We ran GW (G0W0 from r²SCAN) on Ge2SeTe (No. 160) and found that its theoretical direct gap Eg,dir is 0.731 eV.
When a sheet of ZrP2O6F2 (P-3m1) (3 layers) is calculated with vdW-DF2, the theoretical direct gap Eg,dir is 3.843 eV.
We ran BEEF-vdW on the Cu2O (101) surface (No. 96) (10.5 Å thick) (remark: doubtful: the cells may differ in a second way, such as a distortion that only some of them made, so their differences needn't come from the stated change) and found that its theoretical direct gap Eg,dir is 0.880 eV. Experiment gives bulk Cu2O (Pn-3m) a band gap of 2.2 eV (0 K).
When the (101) surface of Y2Ti2O5S2 (I4/mmm) (3.7 Å film) is calculated with DFT-HSE06, the theoretical direct gap Eg,dir is 2.906 eV. In the lab, bulk Y2Ti2O5S2 (Ruddlesden-Popper type layered perovskite, tetragonal, I4/mmm) shows a band gap of 1.9 eV (powder, UV-vis diffuse reflectance spectroscopy).
When the PtTe (101) surface (No. 131) (10.2 Å thick) is calculated with HISS+SOC, the theoretical direct gap Eg,dir is 1.069 eV.
We ran DFT-HSE06 on the Fr3Bi (110) surface (No. 225) (13.3 Å thick) (remark: doubtful: the gap is so narrow that the bands may be crossed or inverted) and found that its theoretical direct gap Eg,dir is 0.250 eV.
We ran DFT-HSE06 on ThNCl (No. 129) and found that its theoretical direct gap Eg,dir is 4.078 eV.
When the (010) surface of Cd3Se2Te (Fdd2) (13.2 Å film) is calculated with DFT-PBEsol, the theoretical direct gap Eg,dir is 1.123 eV.
When a (10-10) film of MgCd2S3 (about 10 Å thick ({211} on the underlying cubic axes), with Hg for the outermost Cd) is calculated with DFT-HSE06, the theoretical direct gap Eg,dir is 1.293 eV.
When the GaAl4PAs4 (010) surface (No. 8) (4.0 Å thick) is calculated with HISS, the theoretical direct gap Eg,dir is 2.958 eV.
When ZnAlAsS (No. 160) is calculated with N12, the theoretical direct gap Eg,dir is 1.423 eV.
We ran HSE06+D3 on a nanosheet of AlBiSe (No. 11) (2 layers thick) and found that its theoretical direct gap Eg,dir is 1.607 eV.
We ran DFT (LDA) on a nanosheet of Hf2PtSe3Te3 (No. 8) (2 layers thick) (remark: doubtful: the cells may differ in a second way, such as a distortion that only some of them made, so their differences needn't come from the stated change) and found that its theoretical direct gap Eg,dir is 0.317 eV.
When the NaLiZnO2 (100) surface (No. 12) (5.3 Å thick) is calculated with r²SCAN+D3(BJ), the theoretical direct gap Eg,dir is 2.389 eV.
We ran optB86b-vdW on Sr4SbBr5 (No. 12) and found that its theoretical direct gap Eg,dir is 1.520 eV.
We ran DFT-HSE06 on the Zn2GeTe4 (101) surface (No. 121) (16.0 Å thick) and found that its theoretical direct gap Eg,dir is 1.783 eV.
We ran vdW-DF-cx on the LiBaBi (11-20) surface (No. 194) (9.9 Å thick) and found that its theoretical direct gap Eg,dir is 0.475 eV.
When the low-cristobalite BeF2 (001) surface (8.3 Å thick) is calculated with HSE12, the theoretical direct gap Eg,dir is 9.673 eV.
When the Sr4CaO5 (110) surface (No. 87) (16.9 Å thick) is calculated with DFT-HSE06, the theoretical direct gap Eg,dir is 3.345 eV.
We ran HISS on the (001) surface of KLiO (Cmce) (12.8 Å film) and found that its theoretical direct gap Eg,dir is 3.871 eV.
When the Ti3Pt2NiSi3 (010) surface (No. 44) (12.2 Å thick) is calculated with DFT-HSE06, the theoretical direct gap Eg,dir is 0.687 eV.
We ran r²SCAN+SOC on the Ba2Zn2SiSn (11-20) surface (No. 187) (9.0 Å thick) and found that its theoretical direct gap Eg,dir is 0.280 eV.
We ran WC on the PbS (010) surface (No. 11) (6.0 Å thick) and found that its theoretical direct gap Eg,dir is 1.153 eV. When bulk PbS (rocksalt, Fm-3m) is measured, the smallest direct gap is 0.41 eV (300 K).
When the InAlPAs (010) surface (No. 8) (10.2 Å thick) is calculated with sX-LDA, the theoretical direct gap Eg,dir is 1.624 eV.
When W2SeTe3 (No. 26) is calculated with rVV10, the theoretical direct gap Eg,dir is 0.835 eV.
We ran HISS on the (11-20) surface of LuTeH (P-6m2) (9.6 Å film) and found that its theoretical direct gap Eg,dir is 2.386 eV.
When the (010) surface of Cd2HgS2Te (Imm2) (12.9 Å film) is calculated with HISS, the theoretical direct gap Eg,dir is 1.644 eV.
When Zn5SeTe4 (I-4m2) is calculated with HISS, the theoretical direct gap Eg,dir is 2.389 eV and the hole conductivity effective mass (directional harmonic mean) is 0.274 m_0.
When Y5ScN6 (No. 12) is calculated with DFT-r2SCAN, the theoretical direct gap Eg,dir is 0.982 eV.
We ran DFT-HSE06 on the ScGa2AlO6 (001) surface (No. 15) (7.7 Å thick) and found that its theoretical direct gap Eg,dir is 4.255 eV.
We ran HSEsol on a (10-10)-cut slab of MgCd3Zn2S6 (thickness ≈ 12 Å, indexed as {11-20} in the underlying hexagonal cell, Se substituted for the outermost S) and found that its theoretical direct gap Eg,dir is 3.078 eV.
When ilmenite-type ZnGeO3 (No. 148) is calculated with GW (G0W0 from r²SCAN), the theoretical direct gap Eg,dir is 4.983 eV.